{"formula": "PtNi5", "sg": "Pmmm", "case": "-3% uniaxial strain along [001]", "xc": "DFT-PBE", "magnetic moment [Bohr magnetons per atom]": 0.60}
{"formula": "PbSn2O3", "sg": "No. 129", "case": "+0.75% axial strain in the [001] direction", "xc": "DFT (LDA)", "theoretical minimum direct energy gap [eV]": 1.349}
{"formula": "PtNiGeSi", "sg": "No. 31", "case": "[100]–[010] shear strain: +2.25%", "xc": "DFT-r2SCAN", "DOS at the Fermi level [states/eV per atom]": 0.287}
{"formula": "cubic CdS", "sg": "No. 216", "case": "-1% isotropic strain within the (001) plane", "xc": "DFT-PBE", "remark": "without LO-TO splitting", "top zone-centre optical mode [cm⁻¹]": 224, "lab value": "CdS (F-43m): highest zone-centre phonon = 246 cm⁻¹ (film, 4.1 nm, 100 K, in situ resonant Raman)"}